Compound; Space group; System; Functional; Volume [Å³/atom]; experiment
NiPt₂Au₉; C2/m; -; DFT-HSE06; 16.6; -
ordered Hf₀.₇₅Ti₀.₂₅N; Cmmm; -; DFT-PBEsol; 10.9; -
LaRu₃B₂; P6/mmm; -; DFT-PBEsol; 13.3; volume = 13.63 Å³/atom (diffraction)
NiSbTe; Pmn2₁; -; DFT-r2SCAN; 22.0; -
InAlSb2; P-4m2; +1.6% biaxial strain in the (001) plane; LAK; 34.6; -
Nb₃C; Cmcm; -; HSE12s; 14.2; -
La₃ZnCdSn₂; Imm2; -; DFT-PBEsol; 28.5; -
SrCuSeF; P4/nmm; -; DFT (LDA); 16.8; volume = 18.25 Å³/atom (diffraction)